Calculations on Al<sub>2</sub>PtTa in Pmc2<sub>1</sub> (under uniaxial strain of -2% in the [001] direction) with PBEsol yield a cell length a of 4.537 Å, a b of 5.741 Å, a unit-cell edge length c of 4.764 Å, a theoretical density of 11.51 g/cm3, an average nearest-neighbor distance of 2.696 Å and a d<sub>min</sub>(Ta–first shell) of 2.724 Å. Calculations on MnZnSe2 in Cm with PBEsol+U yield a calculated energy band gap of 1.57 eV. Calculations on an atomically thin sheet of GeSc<sub>2</sub>Se<sub>2</sub>Te<sub>2</sub> (under an in-plane biaxial strain of -0.5%) with r2SCAN (remark: doubtful) yield a work function of 5.19 eV. As measured, NbN (Fm-3m) has a volume of 10.50 Å³/atom (diffraction). Calculations on NbN in P6<sub>3</sub>mc with AM05 yield a V/N of 12.9 Å³ per atom. With PBE, we obtain for Pb<sub>4</sub>HgNi in I422 a D(E) averaged from about 0.2 eV below to about 0.2 eV above E<sub>F</sub> of 0.507 states/eV per atom. With PBEsol, we obtain for a sheet of LiGaSSe (on the lattice of InGaSSe) (remark: doubtful) an ionisation energy of 5.76 eV. With PBEsol, we obtain for HgZnOSe in P3m1 (on the lattice of HgZnOS) a D(E) averaged from about 0.2 eV below to about 0.2 eV above E<sub>F</sub> of 0.296 states/eV per atom and a mean Fermi velocity ⟨v<sub>F</sub>⟩ of 2.666 10⁵ m/s. Calculations on cubic perovskite CaCsCl<sub>3</sub> in Pm-3m (biaxial ε<sub>∥</sub> = +1.5%, (110) plane) with r2SCAN+rVV10 yield a V/N of 31.5 Å³ per atom. Calculations on ordered LiSn<sub>0.5</sub>Si<sub>0.5</sub> in P6<sub>3</sub>/mmc (at p = 2 GPa) with PW91 yield a D(E) averaged from about 0.2 eV below to about 0.2 eV above E<sub>F</sub> of 0.349 states/eV per atom. Calculations on BiSb3Se4Te2 in Pm (-3% biaxial strain in the (001) plane) with TPSS (remark: doubtful: the gap is so narrow that the bands may be inverted) yield an electron effective mass of 0.17 m0. Calculations on Al<sub>3</sub>CuPt in I4mm (lattice fixed to that of NiCuAl<sub>3</sub>) with PBEsol yield a D(E) averaged from about 0.2 eV below to about 0.2 eV above E<sub>F</sub> of 0.307 states/eV per atom. In experiments on YNbO4 (C2/c), the optical gap is 4.3 eV (luminescence excitation spectrum). With HSE06, we obtain for YNbO4 in P-4m2 a calculated lowest direct band-gap energy E<sub>dir</sub> of 3.427 eV.